| Formula | Symmetry | System | experiment | Method | Remark | Result |
|---|---|---|---|---|---|---|
| Sn2GeSi3N8 | Pm | -3% equibiaxial strain in (010) | - | DFT (LDA) | - | conduction-band effective mass 0.36 m_e |
| TiTa2Nb2N5 | C2/m | +3% biaxial strain in the (010) plane, other dimensions held | - | DFT (PBE) | - | density of states within about 0.2 eV of the Fermi energy 0.372 states/eV per atom |
| Cd7NiO8 | Cm | - | - | PBE+U | - | volume per atom 16 Å^3/atom |
| Sn3Sb2 | Pn-3m | ε_biax = +2% in the (001) plane, all other strains zero | - | DFT (PBEsol) | - | mean nearest-neighbour (NN) spacing 3.097 Å; minimum first-shell coordination distance d_min of Sb 3.097 Å; maximum distance from Sb to its first-shell neighbors 3.097 Å |
| Na4IrO4 | I4/m | -1.2% [110] uniaxial strain | - | SevenNet-0 (machine-learned potential) | - | volume per atom 14 Å^3/atom |
| GeSiO4 | Cmmm | +4.5% shear strain between [001] and [010] | - | GW (G0W0@PBE) | - | calculated energy band gap 5.0 eV |
| CsRbPtCl6 | F-43m | - | - | PET-MAD-S 1.6 (machine-learned potential) | - | lowest zone-centre optic mode frequency (negative when imaginary) 61.52 1/cm |
| Fe3PtNi8 | Pmmm | +1.5% equibiaxial strain in (001) | - | DFT (PBEsol) | - | lattice parameter a 3.596 Å; lattice constant b 3.598 Å; lattice parameter c 10.37 Å; mass density 10.30 g/cm3; mean nearest-neighbour (NN) spacing 2.472 Å; minimum first-shell coordination distance d_min of Pt 2.543 Å |
| rock-salt HfC | Fm-3m | - | shear modulus 193 GPa (B1 NaCl), Young's modulus 420 GPa (rocksalt, 298 K), C11 500 GPa (B1 NaCl, 298 K), C12 114 GPa (B1 NaCl, 298 K), C44 180 GPa | DFT (PBE) | - | density of states within about 0.2 eV of the Fermi energy 0.140 states/eV per atom; Hill-averaged shear modulus GH 184.1 GPa; isotropic Young's modulus in the Voigt–Reuss–Hill (VRH) scheme 440.6 GPa; c11 512.3 GPa; c12 107.2 GPa; c44 172.6 GPa |
| HfPtS4 | P2/m | +2% equibiaxial strain in (100) | - | DFT (LDA) | - | calculated energy band gap 0.4 eV |
| In7BAs8 | Pmm2 | - | - | PET-OMAD-S (machine-learned potential) | without LO-TO splitting | highest Γ-point phonon frequency 535 1/cm |
| AgAlPt3O8 | R3m | - | - | DFT (PBE) | doubtful: it includes the strain energy of another functional's geometry | formation enthalpy -0.7 eV atom⁻¹ |
| CuCo2As2O8 | P1 | - | - | DFT (r2SCAN) | - | maximum site-projected spin moment 2.750 μB |
| GeTiO4 | Cmmm | in the GeSiO4 lattice | - | rSCAN | - | calculated lowest direct bandgap 1.921 eV |
| 2H-WSe2 | P6_3/mmc | - | density 9.35 g/cm³ (2H) | r2SCAN+rVV10 | doubtful: two programs disagree under rev-vdW-DF2 | mass density 9.110 g/cm3 |
| RuCoNi2Al4 | R-3m | -1.6% biaxial strain in the (0001) plane | - | PET-OMat-S (machine-learned potential) | - | strain energy per atom 7.416 meV atom⁻¹; mean in-plane normal stress in the tension-positive convention -6.145 GPa |